{"compound": "AgIn2Ga9", "space_group": "P4/mmm, No. 123", "system": "neutral gallium vacancy (site 2 of 4), 24-site supercell", "method": "r²SCAN", "average displacement of first-nearest-neighbor atoms away from the defect site [Å]": -0.074, "max. displacement of host atoms [Å]": 0.519}
{"compound": "Mg2Si3O8 (1 1 0) surface", "space_group": "C2/m, No. 12", "system": "slab thickness = 9.4 Å", "method": "HSE06", "specific surface energy [J m⁻²]": 1.29}
{"compound": "Pb4SnSe5", "space_group": "C2/m, No. 12", "system": "neutral antisite tin on the lead sublattice (site 2 of 2), 30-site supercell", "method": "r²SCAN", "average displacement of first-nearest-neighbor atoms away from the defect site [Å]": -0.046, "max. displacement of host atoms [Å]": 0.046}
{"compound": "Sc2PdCuAl4 (0 1 0) surface", "space_group": "Amm2, No. 38", "system": "slab thickness = 10.3 Å", "method": "r2SCAN+rVV10", "work function Φ [eV]": 4.35}
{"compound": "Bi2Se3", "space_group": "R-3c, No. 167", "system": "antimony atom occupying a bismuth lattice site, on 1 of 12 sublattice sites", "method": "r²SCAN", "calculated maximum bandgap in the neighbourhood of the Fermi energy [eV]": 0.746, "calculated gap between the highest occupied and lowest unoccupied levels [eV]": 0.746, "observed": "undoped Bi2Se3 (trigonal layered, R-3m): band gap 0.2 eV (optical measurement)"}
{"compound": "Hg6ZnCdTe8", "space_group": "P1", "method": "HSE06", "calculated band gap [eV]": 0.30}
{"compound": "beta-Ga2O3", "system": "zirconium atom occupying a gallium lattice site (4-fold site), on 1 of 12 sublattice sites", "method": "PET-OMat-S+D3(BJ) (machine-learned potential)", "ΔE_sub [eV]": -2.44}
{"compound": "Ge (1 0 0) surface", "space_group": "P42/mnm, No. 136", "system": "d_slab = 11.2 Å, hydrogen termination", "method": "HSE06", "calculated band gap [eV]": 2.16}
{"compound": "CsAuCdSe2", "space_group": "C2/m, No. 12", "system": "neutral cesium vacancy, 30-site supercell", "method": "r²SCAN", "average displacement of first-nearest-neighbor atoms away from the defect site [Å]": 0.036, "max. displacement of host atoms [Å]": 0.288}
{"compound": "ZrS2", "system": "slab model of the (001) surface, thickness of about 13 Å, with substitution of the outermost S by O", "method": "HSE06", "calculated band gap [eV]": 1.34}
{"compound": "YLuO3 (10-11) surface", "space_group": "R-3, No. 148", "system": "slab thickness = 9.3 Å", "method": "GAM", "EA [eV]": 2.02}
{"compound": "CsLi2BiBr6", "space_group": "R-3, No. 148", "method": "HSE06", "cell parameter a [Å]": 7.039, "c lattice constant [Å]": 26.28, "mass per unit volume [g/cm^3]": 3.689, "mean nearest-neighbour distance [Å]": 2.842, "minimum distance between any two atoms [Å]": 2.737}